Computed values

compound; symmetry; system; functional; remark; result; measured
CuPt-ordered In0.5Ga0.5Sb(11-20) surface; -; 4.5 Å thick; HSEsol; -; electron affinity 3.72 eV; -
chalcopyrite CuGaSe2(110) surface; -; 6.0 Å thick; PBE; -; electron affinity 4.53 eV; CuGaSe2 (I-42d): electron affinity 4 eV
Pt2Sn3(0001) surface; No. 194; 19.5 Å thick; PBEsol; -; surface energy 0.88 J m-2; -
ordered Si0.5Ge2.5N4; No. 6; neutral antisite silicon on the germanium sublattice (Si_Ge) (site 2 of 5), 28-atom supercell, referenced to the pure elements; LDA; doubtful: it includes the strain energy of another functional's geometry; defect formation enthalpy ΔH_f -2.09 eV; -
Ir6MoTi5; No. 6; neutral iridium vacancy (V_Ir) (site 4 of 6), 24-atom host supercell; r2SCAN; -; electronic DOS in a window of about ±0.4 eV centered on the Fermi energy 0.607 states/eV per atom; -
CdI2-type HfS2; -; 2D slab, 3 ML; optB86b-vdW; -; calculated bandgap energy 1.07 eV; bulk HfS2 (1T, CdI2-type, P-3m1): band gap 1.99 eV (300 K, optical absorption)
NbSe2Te2W; No. 156; -; r2SCAN+rVV10; -; electronic DOS in a window of about ±0.4 eV centered on the Fermi energy 0.435 states/eV per atom; -
NiPdSi(10-10) surface; No. 189; 10.6 Å thick; r2SCAN; -; electronic DOS in a window of about ±0.2 eV centered on the Fermi energy 0.311 states/eV per atom; -
RhTi(11-20) surface; No. 166; 10.2 Å thick; AM05; -; work function φ 3.34 eV; -
chalcopyrite AgInS2(110) surface; No. 122; 8.4 Å thick; r2SCAN; -; surface energy 0.44 J m-2; -
Bi2NiPd(10-10) surface; No. 164; 11.0 Å thick; PBE; -; work function φ 4.19 eV; -
Hf4N3; R3m; neutral Hf vacancy (site 1 of 4), 28-atom cell; PBEsol; -; "average outward displacement of the defect's nearest neighbors 0.092 Å; largest host-atom relaxation distance 0.098 Å"; -
3R-MoS2; -; 2D slab, 2 ML; LDA; doubtful; valence band maximum below the vacuum level 5.41 eV; MoS2 (2H monolayer, P63/mmc): ionisation energy 6.02 eV (monolayer, UPS)
Ni3S2; R32; (10-11) surface, 8.1 Å film; r2SCAN; doubtful: it includes the strain energy of another functional's geometry; surface energy 0.82 J m-2; -
BaSnS2; -; (010) film, about 12 Å thick, with Pb for the outermost Ba; LDA; -; calculated bandgap energy 1.68 eV; -
ordered GeTe0.75S0.25; No. 221; -; PBE; -; average volume per atom 25.6 Å³/atom; -
FeB-type TiSi; Pnma; -; LDA; -; electronic DOS in a window of about ±0.2 eV centered on the Fermi energy 0.295 states/eV per atom; -
PtCu2Al2; -; (001) film, about 13 Å thick ({110} on the underlying tetragonal axes), with Co for the outermost Cu; r2SCAN; doubtful; work function φ 3.83 eV; -
Al2GaP2As; Imm2; (010) surface, 17.6 Å film; rSCAN; doubtful: it includes the strain energy of another functional's geometry; surface energy 1.06 J m-2; -
2H-MoTe2; P63/mmc; sheet, 2 layers; LDA (VWN); -; calculated minimum vertical band gap 1.044 eV; bulk MoTe2 (P63/mmc): smallest direct gap 1.06 eV (spectroscopic ellipsometry)
BaCuF4; No. 36; -; r2SCAN; -; magnetic moment 0.17 Bohr magnetons per atom; -
MgO3Si; No. 12; -; PBE; -; "lattice parameter a 10.80 Å; unit-cell parameter b 2.829 Å; c 6.390 Å; mass per unit volume 3.537 g/cc; average distance from each atom to its closest neighbor 1.787 Å; β angle of the conventional unit cell 105.1 degrees"; MgO3Si (enstatite, Pbca): density 3.194 g/cm³ (X-ray density)
MnP-type CrP(001) surface; No. 62; 11.9 Å thick; PBE; doubtful; "average distance from each atom to its closest neighbor 2.298 Å; extent of the slab's atomic coordinates along the surface normal 11.02 Å; minimum nearest-neighbour distance 2.278 Å"; -
ordered GaP0.25As0.75; No. 25; neutral arsenic vacancy (V_As) (site 2 of 2), 32-atom host supercell; PBE; doubtful; "total spin magnetic moment of the cell 0.147 Bohr magnetons; maximum atom-resolved spin moment 0.028 Bohr magnetons"; -